tetragonal BaCd₂PAs (P4mm, no. 99) by GGA-PBEsol -> average volume per atom 29 Å^3/atom
tetragonal Cs₂HgF₄ (I4/mmm, no. 139) by GGA-PBEsol -> average volume per atom 22 Å^3/atom
rutile titania, -2.4% [001] uniaxial strain by GGA-PBE -> softest optical mode frequency at q = 0 (negative if unstable) 50.09 cm⁻¹, one-third of the trace of the high-frequency dielectric tensor 7.754, orientationally averaged refractive index in the long-wavelength limit 2.785 [expt.: unstrained TiO2 (P42/mnm): electronic permittivity = 6.34 (average over crystal directions); unstrained TiO2 (rutile, P42/mnm): refractive index = 2.584 (at 618 nm)]
rhombohedral Zr₂Rh₂BiSb (R3m, no. 160), +1.5% [0001] uniaxial strain by GGA-PBE -> mean lateral strain ε_lat -0.447 %
monoclinic Cu₂CdHfO₄ (C2/m, no. 12) by MACE-MPA-0 (machine-learned potential) -> enthalpy of formation -1.8 eV per atom
cubic ordered NaBr₀.₇₅Cl₀.₂₅ (Pm3̄m, no. 221) by SCAN -> computed E_g 5.2 eV
trigonal ordered Ta₀.₅Nb₀.₅N (P321, no. 150) by SevenNet-l3i5 (machine-learned potential) -> enthalpy of formation -1.1 eV per atom
tetragonal MgPbO₂ (P4mm, no. 99) by SevenNet-0+D3(BJ) (machine-learned potential) -> Voigt–Reuss–Hill shear modulus 17.20 GPa, Hill-averaged Young's modulus 44.08 GPa, elastic stiffness coefficient c11 104.2 GPa, elastic stiffness coefficient c12 66.24 GPa, elastic stiffness coefficient c13 12.86 GPa, elastic stiffness coefficient c33 22.23 GPa
trigonal MgGeZnO₃ (P3m1, no. 156), lattice parameters set to MgCdZnO₃ values by GGA-PBEsol (remark: without LO-TO splitting) -> highest-frequency Γ mode without LO–TO splitting 529 cm⁻¹
monoclinic AuAlCl₄ (C2/m, no. 12) by PBE+D3(BJ) -> hole effective mass (harmonic mean over directions) 2.739 m₀
rhombohedral NiFe (R3̄m, no. 166) by GGA-PBE -> density of electronic states g(E) within roughly 0.2 eV on either side of the Fermi level 0.901 states/eV per atom, Fermi-surface average of v_F 3.457 10⁵ m/s, spin polarization near the Fermi level -44.91 %, largest single-site spin moment (m_max) 2.383 μB [expt.: NiFe (alloy, Fm-3m): ordered moment = 2.6 μB (for Fe, neutron diffuse scattering)]
wurtzite cadmium telluride (P6₃mc, no. 186) by GGA-PBEsol (remark: without LO-TO splitting) -> highest-frequency Γ mode without LO–TO splitting 145 cm⁻¹ [expt.: CdTe (F-43m): highest zone-centre phonon = 141 cm⁻¹ (Raman scattering)]
wurtzite aluminium phosphide by MACE-MPA-0 (machine-learned potential) -> elastic stiffness coefficient c44 36.48 GPa, Hill-averaged Poisson ratio 0.297, Vickers hardness (empirical model) 6.499 GPa, longitudinal wave velocity of the polycrystalline aggregate 8.032 km s⁻¹, aggregate shear-wave velocity V_S 4.313 km s⁻¹, Debye temperature (elastic) 521.4 K [expt.: AlP (F-43m): Debye temperature = 687 K (300 K); AlP (zincblende, F-43m): Knoop hardness = 500 kgf/mm²]
cubic NbMn₂Al (Fm3̄m, no. 225), lattice parameters set to VMn₂Al values by GGA-PBEsol -> net magnetization 0.5 μB per atom
rhombohedral Mg₂SbCl (R3m, no. 160) by MACE-MPA-0 (machine-learned potential) -> softest optical mode frequency at q = 0 (negative if unstable) 58.16 cm⁻¹
trigonal HfSSe (P3m1, no. 156), under +2.25% shear between [11̄00] and [0001] by PBE+D3(BJ) -> strain energy 0.515 meV atom⁻¹, shear stress τ 0.331 GPa